Computed values

GGA-PBE predicts that BaFe9Sn4 (I4/mcm) has a volume of 16.8 Å³/atom. As measured, unstrained Si (Fd-3m) has a volume of 20.02 Å³/atom (298 K, diffraction). SevenNet-0 (machine-learned potential) gives open-framework Si (Si24) (Cmcm) (biaxial ε_∥ = -3%, (100) plane) a volume of 21.3 Å³/atom. PW91 predicts that Mn3Ir (P63/mmc) (biaxial ε_∥ = +2.4%, (10-10) plane) has a volume of 12.0 Å³/atom. When BaCr2O4 (Pmmn) is measured, the volume is 13.37 Å³/atom (diffraction). PBE+U gives BaCr2O4 (Pmn21) a volume of 14.1 Å³/atom. LDA gives In2Al5As5Sb2 (R3m) a volume of 25.5 Å³/atom. PBE+U gives Gd2Au2Sn (P4/mbm) a volume of 24.6 Å³/atom. PET-OMat-S (machine-learned potential) predicts that Ba2Mn2Sb3Bi (Immm) (biaxial ε_∥ = -1.5%, (001) plane) has a volume of 30.9 Å³/atom. rigid-ion Morse (force field) predicts that SnGe2SiO8 (Cmm2) (biaxial ε_∥ = -2%, (001) plane) has a volume of 9.5 Å³/atom.